Computed values

- orthorhombic La1 Mg1 N1 O1 in Pmc2_1, No. 26: PBEsol volume 16.1 A^3/atom
- tetragonal As2 K1 Ta1 in I-42d, No. 122: PBEsol+SOC (remark: doubtful: it includes the strain energy of another functional's geometry) enthalpy of formation -0.09 eV/atom
- GaAlAs2 in P2/m: r2SCAN lowest optical-branch frequency at the BZ center (negative for an imaginary mode) 58.45 cm-1, Tr(κL)/3 at 300 K 28.13 W m-1 K-1, mean κ_lat of the monoisotopic crystal at T = 300 K 28.56 W m-1 K-1; vs expt.: Al0.5Ga0.5As (alloy, F-43m): thermal conductivity 11 W/(m K) (alloy)
- orthorhombic Ag1 S4 Sc1 Zr1 in Imma, No. 74: PET-OMAD-S (machine-learned potential) enthalpy of formation -1.44 eV/atom
- trigonal Cd4 Hg1 Se6 Zn1 in P3m1, No. 156: Stillinger-Weber (force field) compression modulus 55 GPa
- rhombohedral Ga7 N1 Sb6 in R3m, No. 160: r2SCAN ρ 5.535 g/cm3, average nearest-neighbour interatomic distance 2.503 Å, length of lattice vector a 4.218 Å, unit-cell edge length c 72.00 Å, average distance from the Sb site to its 4 nearest neighbors 2.625 Å
- hexagonal Bi1 P1 Sc2 in P6_3/mmc, No. 194, at p = 1.5 GPa: vdW-DF3-opt1 density of electronic states g(E) within roughly 0.2 eV on either side of the Fermi level 0.620 states/eV per atom
- r-BN in R3m, +2% biaxial strain in the (0001) plane, other dimensions held: LDA (remark: without LO-TO splitting) top zone-centre optical mode 1305 cm-1; vs expt.: unstrained BN (rhombohedral, ABC stacking, R3m): highest zone-centre phonon 1366 cm⁻¹ (powder, Raman spectroscopy)